Simulation summary

We ran SevenNet-l3i5 (machine-learned potential) on ordered Zr0.5Ti0.5S2 (P2_12_12) and found that its Hill shear modulus is 32.69 GPa and its Young's modulus E in the Hill approximation is 85.44 GPa. We ran r2SCAN+rVV10 on ordered Bi2S1.5Se1.5 (Pm) and found that its computed Eg (direct) is 1.358 eV. We ran PET-OMAD-S (machine-learned potential) on ordered Hf0.25Zr0.75 (Imm2) and found that its polycrystalline shear wave velocity is 2.010 km/s and its elastic-constant Debye temperature TD is 238.7 K. We ran r2SCAN+D3(BJ) on a two-dimensional crystal of rhombohedral Sb2Se3 (R-3m) (1 layer) and found that its ⟨dNN⟩ is 2.826 Å, its geometric thickness (center to center of the outermost atoms) is 6.862 Å and its a-axis lattice constant is 4.012 Å. When a (110)-oriented surface of orthorhombic tridymite (SiO2) (C222_1) (13.1 Å film) is calculated with PBEsol, the ⟨dNN⟩ is 1.590 Å, the distance between the top and bottom atomic planes of the slab is 11.80 Å and the minimum interatomic distance is 1.537 Å. When silver substituting for nickel (site 2 of 2) in CoNi4Si10 (Immm) (1 in 8) is calculated with PBE, the a-axis lattice constant is 3.872 Å, the lattice constant b is 5.493 Å, the cell parameter along the c axis is 19.39 Å, the doped-site bond distance d_avg, averaged over the 8 nearest neighbours is 2.537 Å and the relative change in volume per atom is 3.931 %. When a neutral germanium self-interstitial in BaSrZn2Ge2 (P-6m2) (24-atom cell, from the pure elements) is calculated with PBE, the formation energy is 1.19 eV. We ran LDA on phosphorus substituting for sulfur in FeIn2S4 (I4_1/amd) (1 in 16) (remark: doubtful: it includes the strain energy of another functional's geometry) and found that its energy of substitution is 1.83 eV. As measured, NbC (Fm-3m) has a volume of 11.16 Å³/atom (diffraction). When cubic NbC is calculated with PBE, the volume is 11.4 A^3/atom. When InTe (P63/mmc) is measured, the band gap is 2.1 eV (film, 1 layer, scanning tunnelling spectroscopy). We ran PBE+D3 on a sheet of InTe (P63/mmc) (1 layer) and found that its computed Eg (direct) is 1.516 eV. We ran LAK on BaSrZrRuO6 (F-43m) and found that its computed band gap Eg is 0.00 eV. We ran PBE+D3(BJ) on a neutral selenium-on-sulfur antisite in WSSe (P-6m2) (24-atom cell) and found that its average outward displacement of the defect's nearest neighbors is 0.026 Å and its maximum change in position of a host atom is 0.027 Å. We ran HSE06@PBE on the (010) surface of Al4As3F3 (Cm) (7.9 Å film) and found that its computed Eg (direct) is 2.638 eV. When a neutral N vacancy (site 3 of 8) in GaAlN2 (Pm) (32-atom cell, from the pure elements) is calculated with PBE+D3(BJ) (remark: doubtful: it includes the strain energy of another functional's geometry), the formation energy is 3.52 eV. We ran PBE+D3(BJ) on a two-dimensional crystal of Bi2Te3 (R-3m) (3 layers) and found that its directionally averaged hole effective mass (harmonic mean) is 0.300 m₀. We ran PBE+D3(BJ) on titanium substituting for zirconium in Hf2ZrSe6 (P-3m1) (1 in 4) and found that its a-axis lattice constant is 3.706 Å, its cell parameter along the c axis is 18.13 Å, its doped-site bond distance d_avg, averaged over the 6 nearest neighbours is 2.587 Å and its relative change in volume per atom is -1.309 %. When Cd2Hg3Se2Te3 (Cm) is calculated with r2SCAN, the minimum interatomic distance is 2.657 Å. We ran PBE on Mg4TeSSe2 (I-42m) and found that its volume is 28.2 A^3/atom. We ran rev-vdW-DF2 on BiSb3Se3Te3 (Cm) and found that its computed energy gap between occupied and unoccupied states is 0.054 eV. When Hf4Sn2SiGeO16 (Pmmm) is calculated with r2SCAN (remark: doubtful: it includes the strain energy of another functional's geometry), the ΔHf is -2.94 eV atom⁻¹. When Ga3PAs2 (Imm2) is calculated with HSE06@PBE, the computed Eg (direct) is 1.720 eV. When a (100)-oriented surface of ordered W0.5Mo0.5Si2 (C2/m) (15.6 Å film) is calculated with PBE, the WF is 4.53 eV. When a (110)-oriented film of AgSe (about 10 Å thick, with Te for the outermost Se) is calculated with PBEsol, the electronic density of states near the Fermi level (within about 0.2 eV) is 0.843 states/eV per atom. When the neutral oxygen vacancy (site 7 of 8) in ordered Zr0.25Ti0.75O2 (Pm) (24-atom cell) is calculated with PW91, the computed largest energy gap near the Fermi level is 2.665 eV and the computed energy gap between occupied and unoccupied states is 0.443 eV.